[HSE06] Rb2MgHfS4 in P2/c: calculated least direct gap = 3.03 eV, calculated band gap with spin-orbit coupling = 2.98 eV
[HSE06] PbS in No. 63: calculated least direct gap = 1.61 eV, calculated band gap with spin-orbit coupling = 1.22 eV [observed: PbS (cubic, Fm-3m): band gap = 0.41 eV (298 K); PbS (rocksalt, Fm-3m): smallest direct gap = 0.41 eV (300 K, direct)]
[HSE06] Ca4HfN4 in No. 63: calculated least direct gap = 2.56 eV, calculated band gap with spin-orbit coupling = 2.51 eV
[HSE06] TlPb3HfNb3O13 in No. 146: calculated least direct gap = 3.33 eV, calculated band gap with spin-orbit coupling = 2.65 eV
[HSE06] Y2Si3O3N4 in P21: calculated least direct gap = 5.12 eV
[r2SCAN] Na3TlY4Se2S6 in No. 166: calculated least direct gap = 1.97 eV
[HSE06] Rb2Zn2ThSeS4 in No. 15: calculated least direct gap = 2.44 eV, calculated band gap with spin-orbit coupling = 2.41 eV
[HSE06] CaPbZnGa2GeO8 in Pc: calculated least direct gap = 4.88 eV
[HSE06] Li2HgBr4 in No. 227: calculated least direct gap = 2.87 eV, calculated band gap with spin-orbit coupling = 2.71 eV
[HSE06] TlCl in No. 141: calculated least direct gap = 3.10 eV, calculated band gap with spin-orbit coupling = 2.81 eV [observed: TlCl (Pm-3m): smallest direct gap = 3.42 eV, band gap = 3.2 eV (single crystal, luminescence excitation spectra)]
[HSE06] Ba11Bi4Te5 in No. 9: calculated least direct gap = 1.59 eV
[HSE06] SrHgCd2GeS6 in No. 9: calculated least direct gap = 2.83 eV, density = 4.51 g/cm³
[HSE06] SrW6O12 in No. 148: calculated least direct gap = 3.05 eV
[HSE06] MgScReN4 in No. 63: calculated least direct gap = 2.44 eV, calculated band gap with spin-orbit coupling = 2.29 eV
[r2SCAN] Dy7O9F3 in No. 146 (remark: 4f levels left out): calculated least direct gap = 4.46 eV
[HSE06] NaAgAl2O4 in No. 7: calculated least direct gap = 3.78 eV, calculated band gap with spin-orbit coupling = 3.23 eV, density = 4.09 g/cm³, energy above competing phases = 21 meV/atom
[HSE06] Zn5Se4F2 in No. 141: calculated least direct gap = 2.82 eV
[HSE06] Zn3Sn2Ge5P6 in I-43m: calculated least direct gap = 1.51 eV
[HSE06] BiCdO2I in No. 63: calculated least direct gap = 2.69 eV, calculated band gap with spin-orbit coupling = 2.17 eV [observed: BiCdO2I (alloy, I4/mmm): band gap = 2.52 eV (nanostructure, optical absorption edge)]
[HSEsol] Cs3AuI2 in P-3m1: calculated least direct gap = 3.70 eV, density = 5.34 g/cm³, energy above competing phases = 25 meV/atom
[HSE06] Na2Nb2Si3O12 in No. 15: calculated least direct gap = 4.91 eV
[HSE06] LiBiS2 in No. 141: calculated least direct gap = 1.19 eV
[HSE06] PbMn3InAl7Te16 in No. 1: calculated least direct gap = 1.74 eV, density = 4.86 g/cm³, energy above competing phases = 37 meV/atom
[HSE06] IrBiSb in No. 14: calculated least direct gap = 0.65 eV